L12 TiRh3, +1.5% axial strain in the [111] direction; PET-MAD-S 1.6 (machine-learned potential); volume: 14.1 Å³/atom; vs experimental value: unstrained TiRh3 (Pm-3m): volume = 13.96 Å³/atom (diffraction)
SiSbTe3 in R-3; r²SCAN+D3(BJ); mean electron effective mass: 0.14 m_e
BaMg2Au in Cmcm, orthorhombic; HSE06 hybrid DFT (remark: doubtful); density of states within about 0.2 eV of the Fermi level: 0.439 states/eV per atom
B-vanadium(V) oxide in C2/c, monoclinic, strained +3% in shear between [001] and [010]; GGA-PBEsol; lowest optical phonon at the zone centre (negative if imaginary): 115.0 cm⁻¹; mean electronic relative permittivity: 9.101; long-wavelength refractive index (mean over directions): 3.017; vs experimental value: unstrained V2O5 (Pmmn): electronic permittivity = 4, refractive index = 2.42
GaAl5SbAs5 in P3m1, trigonal, (0001) plane strained biaxially by -1.5%; GW (G0W0 from HSE06); computed smallest direct gap: 1.481 eV
Zn2HfSnO6 in P21/c, monoclinic; r²SCAN+D3(BJ) (remark: doubtful: it includes the strain energy of another functional's geometry); energy of mixing from ZnHfO3 and ZnSnO3 in the Pnma structure: 0.311 meV/atom
WTiSi3C5 in P3m1, trigonal; HSE06 hybrid DFT; computed band gap: 0.00 eV
Ti6O in P-31m, trigonal, +3.6% axial strain in the [0001] direction; HSE06 hybrid DFT; computed band gap: 0.00 eV
NbTi5C3N3 in P4mm; r2SCAN meta-GGA; density: 5.662 g/cm³; mean distance to the nearest neighbour: 2.127 Å; lattice constant a: 3.049 Å; lattice constant c: 12.94 Å; mean distance from the Nb site to its 6 nearest neighbours: 2.174 Å
SrCu2GeSi in I4mm, tetragonal, constrained to the SrAg2GeSi lattice; r2SCAN meta-GGA; density of states within about 0.2 eV of the Fermi level: 0.353 states/eV per atom; Drude plasma energy (mean over directions): 5.355 eV; Drude plasma energy (in the basal plane): 4.889 eV; Drude plasma energy (along c): 6.182 eV; resistivity times mean free path, ρλ (mean over directions): 14.01 10⁻¹⁶ Ω m²; resistivity times mean free path, ρλ (in the basal plane): 15.86 10⁻¹⁶ Ω m²
KRbAg2O4 in Amm2, orthorhombic; r2SCAN meta-GGA; highest zone-centre vibration of the computed cell: 595.4 cm⁻¹; energy of mixing from RbAgO2 and KAgO2 in the Cmcm structure: 5.970 meV/atom
Cs2KCl3 in P-3m1, trigonal; GGA-PBEsol; bulk modulus: 16 GPa
HgMgZnS2Se in Pm; r²SCANh; computed band gap: 1.36 eV
InGa2Al2Sb5 in Cm, monoclinic; GGA-PBEsol; formation energy: -0.10 eV/atom
ScNi4Ag in F-43m, cubic, constrained to the NdNi4Ag lattice; PET-OMat-S (machine-learned potential); lowest optical phonon at the zone centre (negative if imaginary): 99.83 cm⁻¹
ZrTaSi in P4/nmm, tetragonal; r2SCAN meta-GGA; volume: 18.1 Å³/atom
AuCu2PS4 in I-42m, tetragonal; DFT-LDA; hole mass (harmonic mean over directions): 0.772 m_e
VPt in P4/nmm, tetragonal; DFT-LDA; computed band gap: 0.00 eV
GaAl3As4 in Pmm2, orthorhombic; r²SCAN+D4; mean electronic relative permittivity: 8.858; long-wavelength refractive index (mean over directions): 2.976; vs experimental value: Al0.75Ga0.25As (alloy, F-43m): refractive index = 3.027 (film, at 1550 nm, m-line grating coupling)
platinum silicide in Pm-3m, cubic; PET-MAD-S 1.6 (machine-learned potential) (remark: without LO-TO splitting); highest zone-center phonon frequency: 116 cm-1
CoGe2 in Cmce, +3% biaxial strain in the (100) plane, other dimensions held; r2SCAN meta-GGA; lowest optical phonon at the zone centre (negative if imaginary): 103.8 cm⁻¹
Ni5Al3 in Cmmm, orthorhombic, (100) plane strained biaxially by +2%; EAM (force field) (remark: doubtful: it relaxed to a cell whose proportions differ from the given one's by over 8%; without LO-TO splitting); highest zone-center phonon frequency: 404 cm-1
CaAuB in P-6m2, hexagonal; r²SCAN+rVV10; formation energy: -0.17 eV/atom
Sc2Mn2Ni3Rh in Fmmm; SevenNet-0 (machine-learned potential) (remark: doubtful: it relaxed to a cell whose proportions differ from the given one's by over 8%); volume: 14.5 Å³/atom
Al3PSb2 in Imm2, +4.5% biaxial strain in the (001) plane; GGA-PBEsol (remark: without LO-TO splitting); highest zone-center phonon frequency: 390 cm-1
Pd2Te2SeS in Pm, monoclinic; AM05; density of states within about 0.2 eV of the Fermi level: 0.444 states/eV per atom
FeAgO4 in I-4, tetragonal; optB86b-vdW; density of states within about 0.2 eV of the Fermi level: 0.558 states/eV per atom; spin polarisation near the Fermi level: 77.10 %; largest spin moment on one atom: 0.696 μB
SrHgSn in P63mc, hexagonal; r2SCAN meta-GGA; density of states within about 0.2 eV of the Fermi level: 0.134 states/eV per atom
A15 V3Pt, -1.5% axial strain in the [110] direction; MEAM (force field) (remark: without LO-TO splitting); highest zone-center phonon frequency: 271 cm-1
Na2CaGeCl6 in R3, rhombohedral, P = 2 GPa; MACE-MPA-0 (machine-learned potential); volume: 24.9 Å³/atom
SrGa4 in Fmmm, orthorhombic; r2SCAN meta-GGA; lattice constant a: 6.264 Å; lattice constant b: 6.268 Å; lattice constant c: 10.67 Å; density: 5.809 g/cm³; mean distance to the nearest neighbour: 2.732 Å; mean distance from Ga to its 4 nearest neighbours: 2.613 Å
SnPtS2Te2 in P2/m, -2.4% uniaxial strain along [100]; DFT-LDA (remark: doubtful: it relaxed to a cell whose proportions differ from the given one's by over 8%); density of states within about 0.2 eV of the Fermi level: 0.330 states/eV per atom; energy relative to the unstrained cell: 0.982 meV/atom; uniaxial stress, positive in tension: -0.462 GPa